Benchmark for Heusler YbPd2Sn

Band gap: calculated: r2SCAN 0.00 eV | experiment: 0 eV (a metal, no gap)
Volume: calculated: r2SCAN 18.93 Å³/atom | experiment: 17.60 Å³/atom (diffraction)